Q: What does hybrid DFT (HSE06) give for MgLaNi2Al2 (space group P-3m1, No. 164)?
A: The D(E) averaged from about 0.2 eV below to about 0.2 eV above EF is 0.453 states/eV per atom.

Q: What does hybrid DFT (HSE06) give for MgSnSeTe (space group P6_3mc, No. 186)?
A: The calculated bandgap energy is 1.22 eV.

Q: What does DFT (PBEsol) give for Mo3Ru2Ni (space group P-6m2)?
A: The E_f is 0.09 eV/atom.

Task: estimate the hybrid DFT (HSE06) result for In2B2NAs3 (space group Amm2, No. 38) (under 3 GPa pressure).
Answer: volume 16.8 Å3/atom

Q: What does hybrid DFT (HSE06) give for ordered MgSe0.125Te0.875 (space group Fmm2, No. 42) (+1.5% biaxial strain parallel to (100))?
A: The calculated bandgap energy is 2.95 eV.

Q: What does OFR2 give for Ta4NbC4 (space group I4/m)?
A: The D(E) averaged from about 0.2 eV below to about 0.2 eV above EF is 0.343 states/eV per atom.

Q: What does rev-vdW-DF2 give for ScNiC2 (space group P4/nmm)?
A: The D(E) averaged from about 0.2 eV below to about 0.2 eV above EF is 0.426 states/eV per atom.

Task: estimate the PET-MAD-S 1.6 (machine-learned potential) result for MgCuSb (space group P6_3/mmc, No. 194) (remark: without LO-TO splitting).
Answer: highest Γ-point phonon frequency 218 cm-1

Q: What does DFT (PBEsol) give for Au3Cu (space group I4/mmm, No. 139)?
A: The bulk modulus is 173 GPa.

Q: What does DFT (PBEsol) give for Ni3AlGa2 (space group P4/mmm, No. 123) (under 2.5 GPa pressure)?
A: The reflectivity R(λ = 589 nm) is 41.08 %, the RI at 589 nm is 2.724, the k (589 nm) is 2.150, the RI at 193 nm is 1.693 and the k (193 nm) is 2.832.

Task: estimate the MACE-MPA-0 (machine-learned potential) result for Ni3AlS4 (space group I-42m).
Answer: volume 17.0 Å3/atom

Task: estimate the DFT (PBEsol) result for CsICl6 (space group R-3) (-1.5% biaxial strain in the (0001) plane) (remark: doubtful).
Answer: harmonic average of the effective mass of holes over crystal directions 3.237 m₀

Q: What does hybrid DFT (HSE06) give for γ-MgH2 (space group Pbcn) (+1.6% uniaxial strain along [010], other dimensions held)?
A: The average distance from each atom to its closest neighbor is 1.915 Å, the distance from hydrogen to the closest atom in its first coordination shell is 1.915 Å and the longest H–X distance (X = first-shell neighbor) is 2.004 Å.

Q: What does DFT (r2SCAN) give for CoNiFe6 (space group Cmmm, No. 65)?
A: The E_f is -0.06 eV/atom.

Task: estimate the CHGNet 0.3.0 (machine-learned potential) result for SrMnSn (space group P4/nmm, No. 129) (under 1 GPa pressure).
Answer: volume 27.3 Å3/atom
As measured, SrMnSn (P4/nmm) at ambient pressure has a volume of 27.89 Å³/atom (diffraction).

Q: What does BEEF-vdW give for B6P5As (space group Cm, No. 8) ([001], [010] shear strain component = +3.38%)?
A: The electron effective mass m* is 0.33 m₀.

Task: estimate the DFT (r2SCAN) result for Ti5WCo4 (space group P4/mmm) (at 2.5 GPa).
Answer: D(E) averaged from about 0.2 eV below to about 0.2 eV above EF 0.966 states/eV per atom

Task: estimate the DFT (r2SCAN) result for ZrNb2Si2C5 (space group P3m1, No. 156) (P3m1-ordered, unlike-pair fraction 40%).
Answer: D(E) averaged from about 0.4 eV below to about 0.4 eV above EF 0.272 states/eV per atom and total energy minus that of the P3m1 configuration in which 20% of pairs are unlike 50.09 meV atom⁻¹

Task: estimate the PET-OMat-S (machine-learned potential) result for Pt3CuSn6 (space group R-3m, No. 166).
Answer: Voigt–Reuss–Hill shear modulus 24.71 GPa, E_VRH 67.77 GPa, single-crystal elastic constant C11 112.9 GPa, single-crystal elastic constant C12 74.13 GPa, single-crystal elastic constant C13 68.85 GPa and single-crystal elastic constant C33 142.2 GPa

Q: What does r2SCAN+rVV10 give for carbon ditelluride (space group P4_2/mnm, No. 136) (under 2 GPa pressure)?
A: The volume is 30.6 Å3/atom.

Q: What does RS-DDH give for Mg2PN3 (space group Cmc21)?
A: The strong optical absorption onset E_onset at 10 μm⁻¹ is 7.017 eV, the reflectivity R(λ = 589 nm) is 9.858 %, the RI at 589 nm is 1.915, the k (589 nm) is 0.000, the RI at 193 nm is 2.321 and the k (193 nm) is 0.002.

Q: What does SevenNet-0 (machine-learned potential) give for Ba2RuCoO6 (space group Fm-3m, No. 225)?
A: The Voigt–Reuss–Hill shear modulus is 35.50 GPa, the E_VRH is 95.55 GPa and the isotropic Poisson ratio (VRH) is 0.346.

Q: What does PBEsol+DMFT give for HfNbInC (space group P-3m1, No. 164)?
A: The calculated bandgap energy is 0.00 eV.

Q: What does MACE-MPA-0 (machine-learned potential) give for AlZn2SbO6 (space group R3)?
A: The volume is 10.5 Å3/atom.